Simulation summary

Ca2YO3 (space group P-3m1) was studied in MACE-MPA-0 (machine-learned potential), where its lowest zone-center optical phonon frequency (negative if imaginary) equals 108.7 1/cm.
Hf2PtGe (space group P21/m) was studied in HSE06, where its average volume per atom equals 19.0 Å³ per atom.
Within r2SCAN, Pu5Si3 (space group I4/mcm) is found to have an average volume per atom of 23.3 Å³ per atom. Experimentally, Pu5Si3 (I4/mcm) has a volume of 22.16 Å³/atom (diffraction).
SrMnSO6 (space group P312) was studied in PBEsol+SOC, where its calculated energy gap equals 0.83 eV.
Within TM, CuF2 (space group I4/mmm) (remark: not the ground state) is found to have a density of electronic states g(E) within roughly 0.4 eV on either side of the Fermi level of 1.169 states/eV per atom and a maximum site-projected spin moment of 0.697 Bohr magnetons. Experiment gives CuF2 (P21/c) an ordered moment of 0.75 μB (for Cu, at 1.9 K, by neutron diffraction, on a powder).
Within PBEsol, LaCoSb2 (space group P4/nmm) is found to have a density of electronic states g(E) within roughly 0.2 eV on either side of the Fermi level of 0.595 states/eV per atom, a DOS spin polarization near EF of 13.07 %, a maximum site-projected spin moment of 0.805 Bohr magnetons, a magnetocrystalline anisotropy K per atom (K > 0 for an easy axis) of 0.003 meV/atom, a Ku of 0.023 MJ/m³ and an orbital contribution to the magnetic moment of the most magnetic element of 0.065 Bohr magnetons.
Within PET-MAD-S 1.6 (machine-learned potential), Cu3ZnAl2 (space group Imma) is found to have a relative energy vs. the Immm polymorph of -3.37 meV/atom.
AgSbSe (space group Pnma) (+0.8% uniaxial strain parallel to [001]) was studied in HSE06, where its lattice parameter a equals 12.89 angstrom, its length of lattice vector b equals 4.312 angstrom, its cell length c equals 6.429 angstrom, its crystallographic density Dx equals 5.735 g/cm3, its mean nearest-neighbour distance equals 2.587 angstrom and its distance from antimony to the closest atom in its first coordination shell equals 2.552 angstrom.
Within HSE06, Mg6Te5Se (space group C2/m) (remark: doubtful) is found to have a hole effective mass mh* harmonically averaged over directions of 0.534 m0.
Ba2Na4Sn2SeS5Te2 (space group Cm) was studied in PET-OMat-S+D3(BJ) (machine-learned potential), where its lowest zone-center optical phonon frequency (negative if imaginary) equals 33.24 1/cm.
Bi3SbS3 (space group P21/m) (biaxially strained by +1% in the (100) plane) was studied in PBEsol, where its average electron effective mass equals 0.10 m0.
GaAlNBi (space group Pmn21) (on the lattice of GaAlNSb) was studied in rev-vdW-DF2, where its density of electronic states g(E) within roughly 0.2 eV on either side of the Fermi level equals 0.304 states/eV per atom.
Within LDA (VWN), MoGa (space group I41/amd) is found to have a calculated energy gap of 0.00 eV.
InGa7Te3Se5 (space group P3m1) (biaxially strained by -3% in the (0001) plane) was studied in evGW0@r2SCAN, where its calculated lowest direct band-gap energy E_dir equals 1.380 eV.
B2Al3As4Sb (space group Imm2) was studied in TASK, where its average electron effective mass equals 0.21 m0.
CsRbLi2SSe (space group Amm2) was studied in HSE06, where its ΔHf equals -1.11 eV atom⁻¹.